First-principles data

| Crystal | Symmetry | Functional | Result | experiment |
|---|---|---|---|---|
| La2Pt4AuP3 | P-4m2 | r²SCAN | real part of the dielectric constant at a wavelength of 633 nm 8.9; ε″(633 nm) 15 | - |
| Sr3MgGe2O8 | P-3m1 | r²SCAN | size of the Ge NMR quadrupolar coupling CQ 34.8 MHz; highest zero-field quadrupole resonance frequency of the Ge nuclei 5.80 MHz | - |
| Na2CdIrF8 | Cmmm | r²SCAN | atomic volume 14.3 Å3/atom | - |
| Y3Ag3SbS8 | R-3m | r²SCAN | partial DOS of Ag 4d states at EF per eV and Ag atom 0.031; partial DOS of Y 4d states at EF per eV and Y atom 0.13; partial DOS of Sb 5s states at EF per eV and Sb atom 0.54; partial DOS of Sb 5p states at EF per eV and Sb atom 0.019; partial DOS of S 3p states at EF per eV and S atom 0.17 | - |
| RbCuI2Cl6 | P-1 | r2SCAN+rVV10 | average Rb Bader charge 0.88 e; average Cu Bader charge 1.01 e; average I Bader charge 0.45 e; average Cl Bader charge -0.46 e | - |
| Mg2In2S5 | P-3m1 | r2SCAN+rVV10 | average Bader volume of Mg 5.8 Å3; average Bader volume of In 18.4 Å3; average Bader volume of S 30.4 Å3 | - |
| FrSnSbTe3 | P2_1/m | r2SCAN+rVV10 | Te 5s PDOS per atom integrated over occupied states 1.8; mean energy of the filled tellurium 5s states measured from the valence band edge -10.93 eV; Te 5p PDOS per atom integrated over occupied states 4.5; mean energy of the filled tellurium 5p states measured from the valence band edge -2.28 eV | - |
| Sr2LaPtO6 | Fm-3m | r²SCAN | absorption cross section per particle volume (C_abs/V) for a small sphere immersed in water, 400 to 700 nm 2.3 μm²/μm³; absorption cross section per particle volume (C_abs/V) for a small sphere immersed in water, 700 to 1350 nm 2.1 μm²/μm³ | - |
| ordered Ba0.75Sr0.25S | Cmmm | r2SCAN+rVV10 | shear modulus of elasticity 28.3 GPa; Young's modulus E 71.0 GPa; Poisson's ratio σ 0.25; mass density 4.16 g/cm3; bulk modulus (K) 48.2 GPa; universal anisotropic index 0.87 | - |
| Pr3RuCl3 | Pnma | r2SCAN+rVV10 | atomic volume 25.4 Å3/atom | volume 25.76 Å³/atom (293 K, diffraction) |
| FeBON | P4/nmm | r²SCAN | largest on-site spin moment (sphere-integrated) 1.96 μB | - |
| La2Pd3AuSn2 | P3m1 | r²SCAN | shear modulus of elasticity 29.2 GPa; Young's modulus E 78.4 GPa; Poisson's ratio σ 0.35; mass density 9.47 g/cm3; bulk modulus (K) 82.8 GPa; universal anisotropic index 0.19 | - |
| Rb2TlAgBr6 | P21/c | r2SCAN+rVV10 | energy above hull (E_hull) 0.0 meV/atom; cohesive energy 2.77 eV per atom; mass density 4.96 g/cm3; formation energy per atom including spin-orbit coupling -1.157 eV per atom | - |
| Ag2S2O7 | P-1 | HSE | theoretical band gap Eg 4.43 eV | - |
| SrGaZr2N4 | Cmcm | r²SCAN | main component Vzz of the EFG tensor at Sr -2.30 ×10²¹ V/m²; EFG asymmetry parameter η at the Sr site 0.21; size of the Sr NMR quadrupolar coupling CQ 17.0 MHz; highest zero-field quadrupole resonance frequency of the Sr nuclei 2.82 MHz; main component Vzz of the EFG tensor at Ga 2.36 ×10²¹ V/m²; EFG asymmetry parameter η at the Ga site 0.91 | - |
| K2CaCeSe4 | P2/m | r2SCAN+rVV10 shifted to the HSE06 gap | RI (long-wavelength limit) 2.29; high-frequency dielectric constant 5.26; RI at 589 nm 2.65; long-wavelength Δn 0.227; Δn(589 nm) 0.455; absorption threshold for vertical transitions at α = 1 μm⁻¹ 2.16 eV | - |
| Gd3Au7Sn3 | P63/m | r²SCAN | volume scaling exponent of the magnetic moment 0.01; bulk modulus (K) 92.0 GPa | - |
| MnIO2 | R-3m | r2SCAN+U | imaginary part of the interband dielectric function at 0.5 eV 14; imaginary part of the interband dielectric function at 0.75 eV 18; imaginary part of the interband dielectric function at 1 eV 20; imaginary part of the interband dielectric function at 1.25 eV 13; imaginary part of the interband dielectric function at 1.5 eV 9.5; imaginary part of the interband dielectric function at 2 eV 1.6 | - |
| NiPd4Zn | P4/mmm | r²SCAN | average Ni Bader charge 0.36 e; average Pd Bader charge -0.22 e; average Zn Bader charge 0.52 e | - |
| AgCu2ThCl8 | P-1 | HSE | theoretical minimum direct band gap 0.98 eV; theoretical Eg^SOC 0.98 eV | - |
| K3NpSn2S6 | C2/m | r2SCAN+rVV10 | absolute local spin moment on Np including SOC 2.76 μB | - |
| ordered Ba0.8Sr0.2HfO3 | R-3m | r²SCAN | average Bader volume of Ba 22.1 Å3; average Bader volume of Sr 17.5 Å3; average Bader volume of Hf 9.7 Å3; average Bader volume of O 13.8 Å3 | - |
| Mo4Mn2Al3C3 | C2/c | r²SCAN | local magnetic moment on Mn 2.75 μB | - |
| ordered Cs0.5K0.5EuBi | P4mm | r2SCAN+rVV10 | atomic volume 45.2 Å3/atom | - |